Computed values

* CaPtGa(010) slab (space group Pnma, No. 62), 4.4 Å slab: r²SCAN+SOC (remark: doubtful: it includes the strain energy of another functional's geometry) surface energy per unit area 0.96 J/m²
* TaSi3C4 (space group P3m1), (11-20) surface, 6.3 Å film: DFT (PBEsol) surface energy per unit area 2.37 J/m²
* B1 AlN: DFT (PBEsol) volume 8.3 Å³/atom; vs observed: AlN (P63mc): volume 10.43 Å³/atom (diffraction)
* 2H-TaS2 (space group P63/mmc), sheet, 2 layers: PBE+D3(BJ) energy of cleavage 0.58 J/m²
* Ge2Si(100) slab (space group C2/m, No. 12), hydrogen-terminated film, 11.9 Å thick: PET-OMat-S (machine-learned potential) E_surf with the bulk solid and H2 molecules as reference states 0.178 J/m²
* corundum-type In2O3 (space group R-3c), (0001) surface, 12.3 Å film: HSE06@PBE calculated lowest direct bandgap 2.683 eV; vs observed: bulk In2O3 (cubic, Ia-3): band gap 2.8 eV
* Sb4S3Te3, neutral antimony-on-sulfur antisite defect (SbS) (6-fold site) in a sheet, 20 atoms/cell: r²SCAN+D3(BJ) calculated largest gap near EF 0.463 eV, calculated HOMO-LUMO energy gap ΔEHL 0.000 eV
* Y2BiO2 (space group I4/mmm, No. 139): DFT (PBEsol) N(E) within ~0.4 eV of EF 0.123 states/eV per atom